Calculated properties

wurtzite ZnSe in P63mc by PET-OMat-S (machine-learned potential) → mean atomic volume 23.7 Å³/atom; vs measured: volume 22.39 Å³/atom (diffraction)
HfO2 in Pbca, +1.6% biaxial strain in the (001) plane by SevenNet-0 (machine-learned potential) → strain energy Es 7.228 meV/atom, average of the two in-plane principal stresses (tension taken as positive) 6.145 GPa
WVCN in P2/m, no. 10 by DFT-PBE → density of states N(E) averaged over approximately EF ± 0.2 eV 0.316 states/eV per atom
Sn4Ge3 in C2/m, no. 12, pressurized to 4 GPa by DFT-PBE → longest Ge–neighbour distance in the first coordination sphere 3.484 angstrom, ΔV/V0 -7.348 %
Se in Pmma, +3% biaxial strain in the (001) plane, other dimensions held by PBE+D3(BJ) → calculated bandgap 0.00 eV; vs measured: unstrained Se (hexagonal, P3121): band gap 1.77 eV
LaScB4C4 in P4/m by MACE-MPA-0 (machine-learned potential) (remark: without LO-TO splitting) → ω_max(Γ) 1365 cm⁻¹
TiSeTe in P-3m1, +2% biaxial strain in the (0001) plane, other dimensions held by DFT (LDA) (remark: doubtful) → density of states N(E) averaged over approximately EF ± 0.2 eV 0.516 states/eV per atom
Pb2SnZrO6 in P4/mmm, no. 123 by DFT-PBEsol → formation energy from the elements -1.99 eV atom⁻¹
Ni2GeSi in Pmn21, +2% biaxial strain in the (010) plane by DFT-PBE → density of states N(E) averaged over approximately EF ± 0.2 eV 0.295 states/eV per atom
WMoN in I41md, no. 109, uniaxial [110] strain of -1% by LAK → density of states N(E) averaged over approximately EF ± 0.2 eV 0.573 states/eV per atom
ZrSnSSe3 in P3m1, no. 156, biaxially strained by +2.4% in the (0001) plane by DFT-PBEsol → reciprocal of the direction-averaged inverse hole effective mass 0.588 mₑ
α-quartz SiO2 in P3121, no. 152 by DFT-PBEsol → a-axis lattice constant 4.958 angstrom, cell parameter along the c axis 5.453 angstrom, density ρ 2.578 g/cm^3, average nearest-neighbor distance ⟨dNN⟩ 1.621 angstrom, shortest Si–neighbor distance in the first coordination shell 1.621 angstrom, longest Si–neighbour distance in the first coordination sphere 1.625 angstrom; vs measured: a = 4.913, c = 5.405 Å (quartz, 298 K), density 2.65 g/cm³ (β-quartz (low-temperature, trigonal), 298 K)